r²SCAN predicts that Fe2 Mn1 (Cmcm) (-2.4% (100) biaxial strain) has a lattice constant a of 2.491 Å, a lattice constant b of 12.40 Å, a lattice constant c of 3.778 Å, a density of 9.485 g/cm³, a mean distance to the nearest neighbour of 2.353 Å and a shortest distance from Mn to its first shell of neighbours of 2.351 Å.
r²SCAN gives Mg2Rh3In (Cmmm) (-2.25% uniaxial strain along [100]) a lattice constant a of 4.317 Å, a lattice constant b of 13.29 Å, a lattice constant c of 3.178 Å, a density of 8.601 g/cm³, a mean distance to the nearest neighbour of 2.681 Å and a shortest distance from Rh to its first shell of neighbours of 2.681 Å.
HSE predicts that Hf2 N2 Se1 (P6_3/mmc) has a lattice constant a of 3.615 Å, a lattice constant c of 13.17 Å, a density of 10.34 g/cm³, a mean distance to the nearest neighbour of 2.282 Å, a shortest distance from N to its first shell of neighbours of 2.129 Å and a longest distance from N to its first shell of neighbours of 2.160 Å.
r²SCAN gives Ga3 In2 N5 (I-4m2) (external pressure of 2 GPa) a lattice constant a of 3.295 Å, a lattice constant c of 23.58 Å, a density of 6.602 g/cm³, a mean distance to the nearest neighbour of 2.010 Å and a mean distance from the Ga site to its 4 nearest neighbours of 1.963 Å.
r²SCAN predicts that MgZnO2 (P63mc) (at 1.5 GPa) has a lattice constant a of 3.227 Å, a lattice constant c of 10.39 Å, a density of 4.313 g/cm³, a mean distance to the nearest neighbour of 1.963 Å, a shortest distance from O to its first shell of neighbours of 1.956 Å and a longest distance from O to its first shell of neighbours of 1.977 Å.
r²SCAN predicts that Al2 As1 P1 (P-4m2) (external pressure of 2 GPa) has a lattice constant a of 3.911 Å, a lattice constant c of 5.529 Å, a density of 3.138 g/cm³, a mean distance to the nearest neighbour of 2.382 Å, a shortest distance from P to its first shell of neighbours of 2.368 Å and a longest distance from P to its first shell of neighbours of 2.368 Å.
GGA-PBEsol gives Ag2 Al1 As1 S4 (P1) (+2.4% (001) biaxial strain) a lattice constant a of 5.145 Å, a lattice constant b of 6.107 Å, a lattice constant c of 6.382 Å, a density of 4.339 g/cm³, a mean distance to the nearest neighbour of 2.327 Å and a shortest distance from S to its first shell of neighbours of 2.200 Å.
HSE06+D3 predicts that hafnium trisulfide (P2_1/m) (under uniaxial strain of +4.5% in the [010] direction) has a lattice constant a of 5.036 Å, a lattice constant b of 3.738 Å, a lattice constant c of 9.001 Å, a density of 5.422 g/cm³, a mean distance to the nearest neighbour of 2.326 Å and a shortest distance from Hf to its first shell of neighbours of 2.600 Å. Measurements on HfS3 (monoclinic ZrSe3-type, P21/m) find a = 5.114, b = 3.608, c = 8.974 Å (powder XRD, on the paper's own axes). Measurements on unstrained HfS3 (P21/m) find a density of 5.7 g/cm³.
r²SCAN predicts that Cu2 In1 Sc1 (Immm) has a lattice constant a of 4.498 Å, a lattice constant b of 4.499 Å, a lattice constant c of 6.362 Å, a density of 7.400 g/cm³, a mean distance to the nearest neighbour of 2.754 Å and a mean distance from In to its 8 nearest neighbours of 2.755 Å.
HSE predicts that CdMg3O4 (P-4m2) has a lattice constant a of 3.309 Å, a lattice constant c of 9.400 Å, a density of 4.022 g/cm³ and a mean distance to the nearest neighbour of 2.005 Å.
HSE06+D3 predicts that HfPtS4 (P-3m1) (-2% biaxial strain in the (0001) plane) has a lattice constant a of 3.493 Å, a lattice constant c of 11.45 Å, a density of 6.890 g/cm³, a mean distance to the nearest neighbour of 2.435 Å, a shortest distance from Pt to its first shell of neighbours of 2.363 Å and a longest distance from Pt to its first shell of neighbours of 2.363 Å.
GGA-PBEsol predicts that Bi1 O5 Pb1 V1 (P-1) (external pressure of 5 GPa) has a lattice constant a of 5.440 Å, a lattice constant b of 6.865 Å, a lattice constant c of 7.091 Å, a density of 8.129 g/cm³, a mean distance to the nearest neighbour of 1.906 Å and a shortest distance from O to its first shell of neighbours of 1.696 Å. As measured, Bi1 O5 Pb1 V1 (P-1) has a = 5.609, b = 7.111, c = 7.298 Å (298 K, X-ray and neutron diffraction, on the paper's own axes).
r²SCAN predicts that Ag1 Cl1 S1 Sr1 (P4/nmm) (under uniaxial strain of +1.2% in the [001] direction) has a lattice constant a of 4.424 Å, a lattice constant c of 9.469 Å, a density of 4.713 g/cm³, a mean distance to the nearest neighbour of 2.801 Å, a shortest distance from S to its first shell of neighbours of 2.706 Å and a longest distance from S to its first shell of neighbours of 2.706 Å.
r²SCAN gives NaZnAs (P63/mmc) a lattice constant a of 4.158 Å, a lattice constant c of 8.660 Å, a density of 4.183 g/cm³ and a mean distance to the nearest neighbour of 2.678 Å.
r²SCAN gives strontium orthovanadate (R-3m) (-3% (10-10) biaxial strain) a lattice constant a of 5.703 Å, a lattice constant c of 19.51 Å, a density of 4.613 g/cm³, a mean distance to the nearest neighbour of 1.862 Å, a shortest distance from V to its first shell of neighbours of 1.679 Å and a longest distance from V to its first shell of neighbours of 1.725 Å. When unstrained Sr3V2O8 (R-3m) is measured, a = 5.621, c = 20.1 Å (powder X-ray diffraction).
r²SCAN gives Al2 Co2 Si1 (P-3m1) (under uniaxial strain of +2% in the [0001] direction) a lattice constant a of 3.845 Å, a lattice constant c of 5.004 Å, a density of 5.181 g/cm³, a mean distance to the nearest neighbour of 2.380 Å, a shortest distance from Al to its first shell of neighbours of 2.464 Å and a longest distance from Al to its first shell of neighbours of 2.842 Å.